First-principles data

[PET-OMat-S (machine-learned potential)] VWB4 (space group P-6m2): shear modulus (Hill average) = 218.4 GPa, Young's modulus (Hill average) = 524.0 GPa, elastic constant C11 = 567.1 GPa, elastic constant C12 = 110.4 GPa, elastic constant C13 = 168.9 GPa, elastic constant C33 = 593.2 GPa
[MACE-MPA-0 (machine-learned potential)] LaBi2 (space group Cmmm): shear modulus (Hill average) = 14.73 GPa, Young's modulus (Hill average) = 40.07 GPa, Poisson's ratio (Hill average) = 0.360, longitudinal speed of sound in a polycrystal = 2.677 km/s, transverse speed of sound in a polycrystal = 1.252 km/s, elastic Debye temperature = 131.1 K
[SevenNet-0 (machine-learned potential)] Ba2TeO5 (space group C2/c): shear modulus (Hill average) = 30.54 GPa, Young's modulus (Hill average) = 81.06 GPa, Poisson's ratio (Hill average) = 0.327, longitudinal speed of sound in a polycrystal = 4.446 km/s, transverse speed of sound in a polycrystal = 2.254 km/s, elastic Debye temperature = 294.6 K
[PET-MAD-S 1.6 (machine-learned potential)] Na3F2Cl (space group C2/m): shear modulus (Hill average) = 16.78 GPa, Young's modulus (Hill average) = 43.80 GPa, highest zone-centre vibration of the computed cell = 284.8 cm⁻¹, energy relative to the Immm order = -8.580 meV/atom, Poisson's ratio (Hill average) = 0.305, longitudinal speed of sound in a polycrystal = 4.838 km/s
[MACE-MPA-0+D3(BJ) (machine-learned potential)] LuInAl2O6 (space group Cm): shear modulus (Hill average) = 67.21 GPa, Young's modulus (Hill average) = 175.2 GPa, Poisson's ratio (Hill average) = 0.303, longitudinal speed of sound in a polycrystal = 6.276 km/s, transverse speed of sound in a polycrystal = 3.336 km/s, elastic Debye temperature = 483.5 K
[GFN1-xTB (tight binding)] Al3PAs2 (space group P3m1): shear modulus (Hill average) = 31.05 GPa, Young's modulus (Hill average) = 80.89 GPa, elastic constant C11 = 117.8 GPa, elastic constant C12 = 47.86 GPa, elastic constant C13 = 39.34 GPa, elastic constant C33 = 125.9 GPa
[PET-OMat-S (machine-learned potential)] LiAg6Cd (space group P4/mmm): shear modulus (Hill average) = 20.26 GPa, Young's modulus (Hill average) = 55.48 GPa, elastic constant C11 = 85.52 GPa, elastic constant C12 = 62.78 GPa, elastic constant C13 = 64.25 GPa, elastic constant C33 = 82.91 GPa
[MACE-MPA-0 (machine-learned potential)] zinc-blende CdSe (space group F-43m): shear modulus (Hill average) = 12.49 GPa, Young's modulus (Hill average) = 33.83 GPa, energy relative to the wurtzite structure = 3.15 meV/atom; vs observed: CdSe (F-43m): Young's modulus 53 GPa (film, on GaSb (211)B substrate, nanoindentation); CdSe (P63mc): shear modulus 15.3 GPa
[SevenNet-l3i5 (machine-learned potential)] HfZr2NbO8 (space group Amm2): shear modulus (Hill average) = 37.32 GPa, Young's modulus (Hill average) = 104.0 GPa, Poisson's ratio (Hill average) = 0.393, longitudinal speed of sound in a polycrystal = 5.498 km/s, transverse speed of sound in a polycrystal = 2.309 km/s, elastic Debye temperature = 344.4 K
[MACE-MPA-0 (machine-learned potential)] Ba2TaSnO6 (space group P4/mmm): shear modulus (Hill average) = 71.52 GPa, Young's modulus (Hill average) = 173.1 GPa, elastic constant C11 = 222.8 GPa, elastic constant C12 = 56.97 GPa, elastic constant C13 = 46.63 GPa, elastic constant C33 = 161.2 GPa
[GFN1-xTB (tight binding)] zinc-blende indium(III) phosphide (space group F-43m): shear modulus (Hill average) = 26.09 GPa, Young's modulus (Hill average) = 69.38 GPa, elastic constant C11 = 91.39 GPa, elastic constant C12 = 56.18 GPa, elastic constant C44 = 33.95 GPa, Poisson's ratio (Hill average) = 0.330; vs observed: shear modulus 33 GPa, Young's modulus 93.8 GPa (zincblende, isotropic polycrystal average), C11 101.1 GPa, C12 56.1 GPa (zincblende, 300 K), C44 45.6 GPa (298 K), Poisson's ratio 0.369 (zincblende, single crystal, 300 K, stress and transverse strain within {111} plane, from measured elastic constants, ultrasonic wave velocities)
[PET-MAD-S 1.6 (machine-learned potential)] TaAl5 (space group P-3m1): shear modulus (Hill average) = 28.08 GPa, Young's modulus (Hill average) = 77.84 GPa, elastic constant C11 = 176.2 GPa, elastic constant C12 = 107.0 GPa, elastic constant C13 = 70.10 GPa, elastic constant C33 = 181.3 GPa
[MACE-MPA-0 (machine-learned potential)] MgCd2ZnO4 (space group P3m1): shear modulus (Hill average) = 28.46 GPa, Young's modulus (Hill average) = 77.90 GPa, elastic constant C11 = 133.1 GPa, elastic constant C12 = 73.77 GPa, elastic constant C13 = 76.28 GPa, elastic constant C33 = 180.0 GPa
[CHGNet 0.3.0 (machine-learned potential)] Li2BiNbO6 (space group R3): shear modulus (Hill average) = 53.28 GPa, Young's modulus (Hill average) = 134.7 GPa, elastic constant C11 = 159.5 GPa, elastic constant C12 = 46.32 GPa, elastic constant C13 = 70.54 GPa, elastic constant C33 = 165.9 GPa
[PET-OMAD-S (machine-learned potential)] Cd3SSeTe (space group P3m1): shear modulus (Hill average) = 14.29 GPa, Young's modulus (Hill average) = 39.07 GPa, elastic constant C11 = 71.82 GPa, elastic constant C12 = 38.48 GPa, elastic constant C13 = 34.90 GPa, elastic constant C33 = 80.88 GPa
[SevenNet-0 (machine-learned potential)] CoAl2 (space group I4/mmm): shear modulus (Hill average) = 42.85 GPa, Young's modulus (Hill average) = 113.3 GPa, highest zone-centre vibration of the computed cell = 404.8 cm⁻¹, Poisson's ratio (Hill average) = 0.323, longitudinal speed of sound in a polycrystal = 6.216 km/s, transverse speed of sound in a polycrystal = 3.180 km/s
[CHGNet 0.3.0 (machine-learned potential)] theta-aluminium oxide (space group C2/m): shear modulus (Hill average) = 74.31 GPa, Young's modulus (Hill average) = 193.8 GPa, Poisson's ratio (Hill average) = 0.304, longitudinal speed of sound in a polycrystal = 8.681 km/s, transverse speed of sound in a polycrystal = 4.605 km/s, elastic Debye temperature = 719.3 K; vs observed: Al2O3 (corundum, R-3c): Young's modulus 400 GPa; Al2O3 (phase not stated): shear modulus 155 GPa (ceramic, 99.9% pure), Poisson's ratio 0.23 (ceramic, high-density), longitudinal speed of sound 10.84 km/s (293 K), transverse speed of sound 6.36 km/s (293 K); Al2O3 (α-Al2O3 (trigonal), R-3c): Debye temperature 1035 K (single crystal, 300 K, from elastic constants, from Hill average moduli, resonance)
[GFN1-xTB (tight binding)] wurtzite gallium(III) phosphide (space group P63mc): shear modulus (Hill average) = 38.92 GPa, Young's modulus (Hill average) = 98.32 GPa, elastic constant C11 = 125.7 GPa, elastic constant C12 = 46.45 GPa, elastic constant C13 = 32.84 GPa, elastic constant C33 = 146.6 GPa; vs observed: GaP (F-43m): shear modulus 56.5 GPa, Young's modulus 140 GPa
[GGA-PBE] In2PSb (space group P-4m2) (remark: doubtful): shear modulus (Hill average) = 22.11 GPa, Young's modulus (Hill average) = 57.35 GPa, elastic constant C11 = 77.32 GPa, elastic constant C12 = 27.91 GPa, elastic constant C13 = 35.79 GPa, elastic constant C33 = 69.67 GPa
[DFT-LDA] cubic perovskite SrNbO3 (space group Pm-3m): shear modulus (Hill average) = 96.28 GPa, Young's modulus (Hill average) = 249.6 GPa, elastic constant C11 = 421.4 GPa, elastic constant C12 = 95.28 GPa, elastic constant C44 = 66.67 GPa, Poisson's ratio (Hill average) = 0.296
[PET-MAD-S 1.6 (machine-learned potential)] LuPdGe (space group P63mc): shear modulus (Hill average) = 44.60 GPa, Young's modulus (Hill average) = 117.4 GPa, elastic constant C11 = 196.5 GPa, elastic constant C12 = 109.3 GPa, elastic constant C13 = 73.35 GPa, elastic constant C33 = 112.4 GPa
[rigid-ion Morse (force field)] scandium aluminate (space group R3c): shear modulus (Hill average) = 106.2 GPa, Young's modulus (Hill average) = 272.8 GPa, elastic constant C11 = 408.1 GPa, elastic constant C12 = 170.6 GPa, elastic constant C13 = 119.3 GPa, elastic constant C33 = 302.4 GPa; vs observed: ScAlO3 (perovskite, Pnma): shear modulus 140 GPa (isotropic aggregate value)
[PET-OMAD-S (machine-learned potential)] TiTaRe2 (space group Pmmm): shear modulus (Hill average) = 88.28 GPa, Young's modulus (Hill average) = 236.7 GPa, Poisson's ratio (Hill average) = 0.341, longitudinal speed of sound in a polycrystal = 4.738 km/s, transverse speed of sound in a polycrystal = 2.328 km/s, elastic Debye temperature = 313.4 K
[GGA-PBE] In2AlP3 (space group I-4m2): shear modulus (Hill average) = 35.76 GPa, Young's modulus (Hill average) = 91.06 GPa, elastic constant C11 = 122.8 GPa, elastic constant C12 = 28.04 GPa, elastic constant C13 = 50.86 GPa